## orthorhombic Ca2Fe2TaN5 (calcium iron tantalum nitride) (Cmc2_1, orthorhombic)
r2SCAN results
volume: 13.8 A^3/atom

## triclinic AgGa2As (silver gallium arsenide) (P1, triclinic)
r²SCAN+rVV10 results
volume: 20.0 A^3/atom

## orthorhombic CrWO4 (chromium tungsten oxide) (Cmmm, orthorhombic)
r²SCAN+U results
volume: 10.7 A^3/atom

## monoclinic In4As2S3 (Cc, monoclinic)
r²SCAN+rVV10 results
volume: 27.6 A^3/atom

## rhombohedral Sr2Zr7O16 (strontium zirconium oxide) (R-3, rhombohedral)
HSE06 results
volume: 12.7 A^3/atom

## tetragonal SrSc2O2 (strontium scandium oxide) (I4/mmm, tetragonal)
r2SCAN results
volume: 20.4 A^3/atom

## Nb4P3N (P63/mmc), no spin
r²SCAN+rVV10 results
volume: 14.7 A^3/atom

## orthorhombic BiCoMn2O6 (bismuth cobalt manganese oxide) (C222_1, orthorhombic)
r²SCAN+U+rVV10 results
volume: 11.4 A^3/atom

## triclinic Y4B3C4 (P-1, triclinic)
r²SCAN+rVV10 results
volume: 13.8 A^3/atom

## tetragonal HgCdS2 (mercury cadmium sulfide) (I-42d, tetragonal)
r²SCAN+rVV10 results
volume: 25.3 A^3/atom

## rhombohedral Al6B (aluminum boride) (R-3, rhombohedral)
r2SCAN results
volume: 14.7 A^3/atom

## monoclinic Ba3RhAs3 (barium rhodium arsenide) (C2/m, monoclinic)
r2SCAN results
volume: 29.1 A^3/atom

## trigonal Li-Hg-Pb compound LiHgPb2 (P-3m1, trigonal)
r2SCAN results
volume: 26.0 A^3/atom

## cubic Sc4N (scandium nitride) (I-43m, cubic)
r2SCAN results
volume: 19.9 A^3/atom

## tetragonal Cr6C (chromium carbide) (P4/mmm, tetragonal)
r2SCAN results
volume: 11.7 A^3/atom

## Zr4Sb2O13 (P1)
r2SCAN results
volume: 11.9 A^3/atom

## monoclinic GeTa2Te4 (P2_1/c, monoclinic), spin-paired calculation
r²SCAN+rVV10 results
volume: 26.4 A^3/atom

## hexagonal HfNbSe4 (hafnium niobium selenide) (P6_3/mmc, hexagonal)
r²SCAN+rVV10 results
volume: 23.6 A^3/atom

## hexagonal TiTa3O6 (titanium tantalum oxide) (P6_322, hexagonal)
r²SCAN+U results
volume: 11.6 A^3/atom

## Zn3InN3 (P63/mmc)
r2SCAN results
volume: 11.9 A^3/atom

## orthorhombic BiVO4 (bismuth vanadium oxide) (Ama2, orthorhombic)
r2SCAN results
volume: 12.7 A^3/atom
experiment: BiVO4 (Pbcn): volume 13.46 Å³/atom (diffraction)

## orthorhombic Ta2BC (Cmcm, orthorhombic)
r2SCAN results
volume: 11.3 A^3/atom

## triclinic Mg2MnRuN4 (magnesium manganese ruthenium nitride) (P1, triclinic)
r2SCAN results
volume: 9.4 A^3/atom

## triclinic MnCuOSe (P1, triclinic)
r²SCAN+rVV10 results
volume: 15.8 A^3/atom